DFT results

Task: estimate the PBEsol result for Mn2Fe3Pt3Ni8 [Pm, #6].
Answer: cell length a 4.417 Å, cell length b 5.117 Å and c-axis length 8.534 Å

Task: estimate the r2SCAN result for Cl substituting for Te in MgPd7As2Te2 [I4/mmm] (1 in 4).
Answer: cell length a 3.932 Å, c-axis length 29.25 Å, average nearest-neighbor distance at the 5-coordinate dopant site 2.766 Å and volume change per atom -0.907 %

Task: estimate the r2SCAN result for a sulfur-on-chlorine substitution in Cs2CdSnCl6 [Fm-3m, #225] (1 in 18).
Answer: cell length a 10.75 Å, average nearest-neighbor distance at the 2-coordinate dopant site 2.487 Å and volume change per atom -2.189 %

Task: estimate the r2SCAN result for a tin-on-arsenic substitution (site 2 of 4) in Ga8As5Sb3 [P-4, #81] (1 in 10).
Answer: cell length a 5.862 Å, c-axis length 11.77 Å, average nearest-neighbor distance at the 4-coordinate dopant site 2.616 Å and volume change per atom 1.453 %

Task: estimate the r2SCAN result for Se substituting for N in YWN3 [R3c] (1 in 24).
Answer: cell length a 5.587 Å, c-axis length 14.04 Å, d_avg (doped site to nearest atom) 2.496 Å and volume change per atom 5.754 %

Task: estimate the PBEsol result for a selenium-on-tellurium substitution (4-fold site) in Tl2Te3 [C2/m, #12] (1 in 18).
Answer: cell length a 10.29 Å, cell length b 8.095 Å, c-axis length 4.238 Å, average nearest-neighbor distance at the 4-coordinate dopant site 2.887 Å and volume change per atom -1.112 %

Q: What does r2SCAN give for HfTi4Al2C3 [R-3m, #166]?
A: The cell length a is 3.117 Å and the c-axis length is 48.99 Å.

Task: estimate the r2SCAN result for Au3Zn [R-3m, #166].
Answer: cell length a 2.944 Å and c-axis length 26.82 Å

Q: What does r2SCAN give for La2Rh3Zn [R-3m, #166]?
A: The cell length a is 5.731 Å and the c-axis length is 11.97 Å.

Task: estimate the r2SCAN result for AgTaS3 [Cmcm, #63].
Answer: cell length a 3.387 Å, cell length b 14.14 Å and c-axis length 7.782 Å
Experiment gives AgTaS3 (Cmcm) a = 3.376, b = 14.061, c = 7.749 Å (diffraction, on the paper's own axes).

Task: estimate the r2SCAN result for an aluminum-on-cobalt substitution in Mn2Fe5Co [I4/mmm, #139] (1 in 4).
Answer: cell length a 5.845 Å, c-axis length 5.782 Å, average nearest-neighbor distance at the 8-coordinate dopant site 2.628 Å and volume change per atom 0.468 %

Task: estimate the r2SCAN result for Li substituting for Cr (14-fold site) in Cr [Pm-3n] (1 in 32).
Answer: cell length a 4.507 Å, average nearest-neighbor distance at the 14-coordinate dopant site 2.617 Å and volume change per atom -0.091 %

Task: estimate the PBEsol result for a (100) film of VCo4Ga3 (about 8 Å thick ({110} on the underlying cubic axes)).
Answer: cell length a 4.019 Å, cell length b 11.37 Å, mean NN distance 2.369 Å and height difference Δz between the highest and lowest atoms 6.562 Å

Task: estimate the r2SCAN result for Ag11CuSn3Sb [Pmm2].
Answer: cell length a 4.781 Å, cell length b 11.88 Å and c-axis length 5.237 Å

Q: What does r2SCAN give for an antimony-on-silicon substitution in Mg2SiO4 [P-3m1, #164] (1 in 6)?
A: The cell length a is 5.963 Å, the c-axis length is 4.885 Å, the average nearest-neighbor distance at the 4-coordinate dopant site is 1.990 Å and the volume change per atom is 3.074 %.

Task: estimate the r2SCAN result for Ta4CoAl [P4/mcc, #124].
Answer: cell length a 6.249 Å and c-axis length 5.025 Å

Q: What does r2SCAN give for a nickel-on-ruthenium substitution in Hf2MoRu [P4/mmm, #123] (1 in 8)?
A: The cell length a is 3.250 Å, the c-axis length is 6.601 Å, the average nearest-neighbor distance at the 8-coordinate dopant site is 2.810 Å and the volume change per atom is -0.304 %.

Q: What does r2SCAN give for Cl substituting for Se in Zn3Se2Te [I-4m2] (1 in 10)?
A: The cell length a is 4.151 Å, the c-axis length is 17.41 Å, the average nearest-neighbor distance at the 4-coordinate dopant site is 2.639 Å and the volume change per atom is 1.605 %.

Q: What does r2SCAN give for an antimony-on-silicon substitution in MgCu2SiS4 [I-42m, #121] (1 in 4)?
A: The cell length a is 5.425 Å, the c-axis length is 10.45 Å, the average nearest-neighbor distance at the 4-coordinate dopant site is 2.516 Å and the volume change per atom is 3.499 %.

Q: What does PBEsol give for Au7Sb3 [P-1, #2]?
A: The cell length a is 3.775 Å, the cell length b is 5.674 Å and the c-axis length is 9.855 Å.

Q: What does r2SCAN give for a manganese-on-molybdenum substitution in TaWMo2N4 [P-3m1, #164] (1 in 8)?
A: The cell length a is 2.862 Å, the c-axis length is 11.49 Å, the average nearest-neighbor distance at the 6-coordinate dopant site is 2.202 Å and the volume change per atom is -0.043 %.

Task: estimate the HSE06 result for SnGe3O8 [C2/m, #12].
Answer: cell length a 8.952 Å, cell length b 5.905 Å and c-axis length 4.504 Å

Q: What does HSE06 give for Cd3ZnSe2Te2 [Pmm2, #25]?
A: The cell length a is 4.399 Å, the cell length b is 4.424 Å and the c-axis length is 12.53 Å.

Q: What does r2SCAN give for Nb3Mo [Fm-3m, #225]?
A: The cell length a is 6.513 Å.